First-principles data

Formula & Space group & experiment & Functional & Mean atomic volume [Å^3/atom] \\
\hline
La$_6$Fe$_{11}$Al$_3$ & I4cm, tetragonal & - & r²SCAN & 20.3 \\
TiNi$_6$Si & P4/mmm, tetragonal & - & r²SCAN & 10.9 \\
PtS (platinum monosulfide) & R$\bar{3}$m, rhombohedral & PtS (P42/mmc): volume 18.36 Å³/atom (diffraction) & optB86b-vdW & 17.8 \\
ordered In$_{1.5}$Ga$_{0.5}$O$_3$ & Ia$\bar{3}$, cubic & - & r²SCAN & 12.3 \\
MgCd3S4 & I-42m & - & r²SCAN & 24.6 \\
SrLa$_4$Al$_4$TiO$_{15}$ & Pmma, orthorhombic & - & r²SCAN & 11.1 \\
Ba$_2$LaRh & P4/nmm, tetragonal & - & r²SCAN+rVV10 & 42.4 \\
Y4ZnSe3 & I4/mmm & - & r²SCAN & 24.3 \\
ilmenite-type NiMnO$_3$ & - & - & r²SCAN+U & 9.5 \\
Sr$_3$Sn$_2$O$_7$ & Cmcm, orthorhombic & volume 14.12 Å³/atom (diffraction) & r²SCANh & 14.1 \\
zircon-type lutetium arsenate & - & volume 12.53 Å³/atom (diffraction) & HSE & 12.7 \\
ordered YTe$_{0.5}$S$_{0.5}$ & R3m, rhombohedral & - & r²SCAN+rVV10 & 24.7 \\
Hf3GeN & Cmcm & - & r²SCAN+rVV10 & 16.0 \\
NaTa$_3$O$_8$ & P2$_1$/c, monoclinic & NaTa3O8 (Ibam): volume 11.05 Å³/atom (diffraction) & r²SCAN & 12.1 \\
LaGaOS$_2$ & Pbcm, orthorhombic & - & r²SCAN & 18.6 \\
Sr$_3$Cu$_2$Si$_3$ & Cmcm, orthorhombic & - & r²SCAN & 23.8 \\
SnS$_2$ (tin(IV) sulfide) & P2$_1$/c, monoclinic & - & HSE06+D3 & 26.7 \\
In$_5$S$_5$Cl & P2$_1$/m, monoclinic & volume 23.65 Å³/atom (diffraction) & r²SCAN & 24.4 \\
KHgP3O9 & P212121 & volume 13.96 Å³/atom (diffraction) & r²SCANh & 14.0 \\
Y2NiZn & P21/m & - & r²SCAN+rVV10 & 21.4 \\
rock salt protactinium nitride & - & - & r²SCAN & 15.1 \\
Na$_8$Sn$_3$ & R$\bar{3}$m, rhombohedral & - & r²SCAN & 27.3 \\
Sb$_{10}$Se$_3$ & R$\bar{3}$m, rhombohedral & - & r²SCAN+D4 & 29.7 \\
SrGa$_2$S$_4$ (strontium thiogallate) & Cccm, orthorhombic & - & r²SCAN+rVV10 & 23.4 \\
Ca$_2$Ge$_3$O$_8$ & C2/m, monoclinic & - & r²SCAN+U & 11.6 \\
Bi4AsTe7 & P-3m1 & - & rev-vdW-DF2 & 33.3 \\
ScCrC$_2$ & P6$_3$/mmc, hexagonal & - & r²SCAN & 10.4 \\
CaCu$_{10}$Zn$_2$ & Fmmm, orthorhombic & - & r²SCAN & 13.3 \\
Tl$_2$BeCl$_4$ & P2$_1$/m, monoclinic & - & r²SCAN+rVV10 & 26.0 \\
ZrNb$_2$C$_3$ & Immm, orthorhombic & - & revTPSS & 11.7 \\
AlB2-type TaB2 & P6/mmm & volume 8.81 Å³/atom (diffraction) & r²SCAN+rVV10 & 9.1 \\
TmCuTe$_2$ & P3m1, trigonal & - & r²SCAN & 27.5 \\